DFT results

Ni2 O6 Ta1 V1 in R3 by DFT-HSE06 -> volume 10.4 Å³/atom
KCO2H in Cmcm, +2% isotropic strain within the (100) plane by PET-OMat-S (machine-learned potential) -> volume 15.2 Å³/atom
Na2 Sb1 Te4 Y1 in P2/m by MACE-MPA-0 (machine-learned potential) -> volume 32.3 Å³/atom
ordered Ga0.8Al0.2As in I-4, +0.5% isotropic strain within the (001) plane by DFT-r2SCAN -> volume 22.9 Å³/atom
B1 C2 V6 in R-3, +1% isotropic strain within the (0001) plane by DFT-PBEsol -> volume 11.0 Å³/atom
Fe5 Ni1 Pt4 in P4/mmm, uniaxially strained by -0.75% along [001] by EAM (force field) -> volume 12.4 Å³/atom
Fe2Pd12ZnHg in I4/mmm, no spin by DFT-PBEsol -> volume 14.3 Å³/atom
HfTi2C2 in P3m1, at 10 GPa by DFT-r2SCAN -> volume 12.6 Å³/atom
Ag1 Au1 Mo16 in C2/m, uniaxially strained by +0.8% along [100] by PET-MAD-S 1.6 (machine-learned potential) -> volume 16.1 Å³/atom
Ir3 P2 in P-4m2 by PET-OMat-S (machine-learned potential) -> volume 14.7 Å³/atom
C10H10F6IN2P in C2/m by PET-MAD-S 1.6+D3(BJ) (machine-learned potential) -> volume 12.0 Å³/atom; vs expt.: volume = 12.51 Å³/atom (240 K, diffraction)
Ga3AlSe3S in P3m1, +1.5% biaxial strain in the (0001) plane by r²SCAN+D3(BJ) -> volume 24.3 Å³/atom
Ba2 Hf1 S6 Sn1 in Pmn21 by SevenNet-l3i5 (machine-learned potential) -> volume 26.4 Å³/atom
Fe5 Ga1 in P4/mmm by DFT-r2SCAN -> volume 12.1 Å³/atom
Hf1 Se6 Sn1 Zr1 in P3m1 by PET-OMat-S (machine-learned potential) -> volume 25.5 Å³/atom
Cl6 Pb1 Si1 in Fm-3m by DFT-PBEsol -> volume 32.0 Å³/atom